DFT results

crystal & symmetry & case & experimental value & method & remark & result \\
\hline
MgZn3O4 & C2/m & - & - & DFT-r2SCAN & without LO-TO splitting & top optical phonon 542 cm-1 \\
Sc$_{2}$GaN$_{3}$ & No. 71 & - & - & MACE-MPA-0 (machine-learned potential) & - & lowest optical phonon at the zone centre (negative if imaginary) 73.28 cm⁻¹ \\
RbCuMnS$_{2}$ & No. 119 & +1% (100) biaxial strain & - & vdW-DF-cx & - & net moment 0.00 μB/atom \\
NaYAsBr & No. 160 & - & - & DFT-PBE & - & volume 28.0 Å³/atom \\
BiCrS$_{2}$Br$_{2}$ & No. 25 & uniaxially strained by +3.6% along [010] & - & DFT-r2SCAN & - & net moment 0.50 μB/atom \\
ordered GeS$_{0.5}$Te$_{0.5}$ & No. 6 & strained +1.5% in shear between [001] and [010] & - & CHGNet 0.3.0 (machine-learned potential) & - & energy relative to the unstrained cell -1.603 meV/atom; shear stress -0.050 GPa \\
ordered Mg$_{0.5}$Zn$_{0.5}$Se$_{0.25}$Te$_{0.75}$ & No. 6 & +3% (001) biaxial strain & - & DFT (LDA) & - & mean electron mass 0.09 m_e \\
Ir$_{4}$NiSi$_{10}$ & No. 87 & - & - & MACE-MPA-0 (machine-learned potential) & - & volume 15.2 Å³/atom \\
CdCl2 & - & sheet & - & DFT-PBE & - & mean in-plane Young's modulus of the sheet 24.12 N/m \\
Zr4Ge3Sn & P3m1 & - & - & DFT-PBEsol & - & volume 21.3 Å³/atom \\
InAl$_{5}$N$_{6}$ & No. 8 & +1.2% (100) biaxial strain & - & DFT-r2SCAN & - & longest distance from In to its first shell of neighbours 2.133 Å; strain normal to the (100) plane -0.888 % \\
VTaC$_{2}$ & No. 141 & - & - & PET-OMat-S (machine-learned potential) & - & lowest optical phonon at the zone centre (negative if imaginary) 118.3 cm⁻¹ \\
cubic Rb$_{3}$Bi & - & - & a = 8.898 Å (Fe3Al type (D0_3)), density 4.27 g/cm³ (cubic, X-ray density) & DFT-r2SCAN & - & lattice constant a 9.004 Å; density 4.235 g/cm³; mean distance to the nearest neighbour 3.899 Å; shortest distance from Rb to its first shell of neighbours 3.899 Å; longest distance from Rb to its first shell of neighbours 3.899 Å \\
sulvanite-type copper vanadium telluride & No. 215 & - & - & DFT-r2SCAN & - & volume 25.8 Å³/atom \\
AgCuO$_{4}$ & No. 74 & uniaxially strained by -2% along [010] & - & DFT-PBE & - & volume 13.3 Å³/atom \\
Fe3O4 & Fd-3m & - & volume 10.60 Å³/atom (298 K, diffraction) & DFT-r2SCAN & doubtful & volume 10.8 Å³/atom \\